Simulation summary

| compound | space group | case | method | remark | result | experiment |
|---|---|---|---|---|---|---|
| InGaS3 | Cmc21, #36 | +2.4% (010) biaxial strain, out-of-plane dimension fixed | r2SCAN+rVV10 | - | mh* (harmonic average over directions) 0.861 m₀ | - |
| HgCN2 | P21/c, #14 | - | rev-vdW-DF2 | - | mh* (harmonic average over directions) 1.079 m₀ | - |
| Mg2RuCu | P4/mmm | - | PBEsol | - | atomic volume 14.7 Å³/atom | - |
| Sn4H8N2S2 | C2/c | - | PBE0 | - | calculated direct gap Eg,dir 3.548 eV | - |
| Au2CuSn | R3m, #160 | - | SevenNet-0 (machine-learned potential) | - | elastic constant C44 5.01 GPa; isotropic Poisson ratio (VRH) 0.474; polycrystalline P-wave velocity 2.798 km s⁻¹; transverse elastic wave velocity in the polycrystal 0.619 km s⁻¹; ΘD (elastic) 78.04 K | - |
| PbI2 | - | two-dimensional structure, biaxial strain ε∥ = +0.5% | HSE06@PBE | - | ionization energy 6.90 eV | - |
| FeS | P-6m2, #187 | with the lattice vectors of TiS | PET-OMat-S (machine-learned potential) | - | bulk modulus B 30 GPa | unstrained FeS (troilite, P-62c): bulk modulus 82 GPa (single crystal, 298 K, DAC XRD compression) |
| MgTiO3 | Cmcm, #63 | - | SevenNet-0 (machine-learned potential) | - | atomic volume 9.9 Å³/atom | MgTiO3 (R-3): volume 10.25 Å³/atom (diffraction) |
| NaIn2I3 | Immm | - | LAK | - | effective mass of electrons 0.45 m₀ | - |
| K4MgAsP | R3m, #160 | - | r²SCAN | - | formation energy per atom -0.51 eV atom⁻¹ | - |
| Rb2ScAlF4Cl4 | I4/mmm, #139 | - | LDA | - | calculated direct gap Eg,dir 4.125 eV | - |
| Fr3CsBrCl3 | Amm2, #38 | - | HSE06 | - | atomic volume 47.1 Å³/atom | - |
| Zr8C4O | P-4m2, #115 | (001) in-plane biaxial strain of +1% | SevenNet-0 (machine-learned potential) | - | strain energy 3.098 meV atom⁻¹; average in-plane normal stress (+ tensile, − compressive) 3.147 GPa | - |
| Y5C | R-3m, #166 | -1.2% uniaxial deformation along [1-100] | r²SCAN | - | a 3.575 angstrom; length of lattice vector c 45.48 angstrom; density 4.481 g/cc; average nearest-neighbor distance ⟨dNN⟩ 3.018 angstrom; shortest bond length from C to its first coordination sphere 2.462 angstrom; longest C bond length in the first coordination shell 2.480 angstrom | - |
| Pt3Fe3Cu2 | Cmmm, #65 | - | HSE06 | - | magnetization M 1.39 μB/atom | - |
| YPd4Cu2In | R-3m, #166 | - | PET-OMAD-S (machine-learned potential) | without LO-TO splitting | highest phonon wavenumber at q = 0 (without LO–TO splitting) 206 cm-1 | - |
| Mg4Ta2Pd3Pt3 | P4/mmm | - | HSE06 | - | atomic volume 15.7 Å³/atom | - |
| C6Br4S4 | P21/c, #14 | - | r2SCAN+D3(BJ) | - | average distance from the Br site to its first coordination shell 1.864 angstrom | - |
| Sc2OS2 | P4/nmm, #129 | (001) in-plane biaxial strain of +3.6% | SevenNet-0 (machine-learned potential) | - | atomic volume 18.2 Å³/atom | - |
| HfSnPt2Se8 | P2/m | -1.5% biaxial strain in the (001) plane | HSE06 | - | calculated energy gap 0.96 eV | - |
| MgCd4S4Te | R3m, #160 | +1.2% uniaxial deformation along [0001] | HSE06 | - | average strain perpendicular to the loading direction -0.345 % | - |
| LuCuP2 | P4/nmm, #129 | - | r²SCAN | - | atomic volume 16.0 Å³/atom | - |
| C17H10FN3O2 | P-1 | at 1.5 GPa | rVV10 | - | wavenumber of the lowest-lying optical phonon at the Brillouin zone centre (negative if imaginary) 37.08 cm-1 | - |
| Co2PtNi | P4/mmm | - | HSE06 | - | density of electronic states g(E) within roughly 0.2 eV on either side of the Fermi level 0.249 states/eV per atom; near-EF spin polarization -43.31 %; maximum local spin moment 2.167 μB | - |
| Ni2AgCu3 | P4/mmm, #123 | - | vdW-DF3-opt1 | - | atomic volume 11.9 Å³/atom | - |
| Pb2MgZnS4 | Pmm2 | - | SevenNet-0 (machine-learned potential) | - | formation energy per atom -0.71 eV atom⁻¹ | - |
| epsilon-FeSi | P213 | - | HSE06 | - | calculated energy gap 1.50 eV | band gap 0.06 eV (B20, approximate value) |
| Mn2CoPt2Ni3 | Amm2, #38 | - | mBEEF | - | magnetization M 1.56 μB/atom | - |
| Hf3TiC2S2 | P-3m1 | - | SCAN+rVV10 | doubtful: it includes the strain energy of another functional's geometry | formation energy per atom -1.52 eV atom⁻¹ | - |
| Rb2SI4 | I4/mmm, #139 | - | r²SCAN | - | bulk modulus B 9 GPa | - |
| SrB2S4 | I4/m, #87 | - | PBEsol+D3 | - | formation energy per atom -1.03 eV atom⁻¹ | - |
| Mn3Co4Ga | I41/amd, #141 | - | MACE-MPA-0 (machine-learned potential) | - | bulk modulus B 176 GPa | - |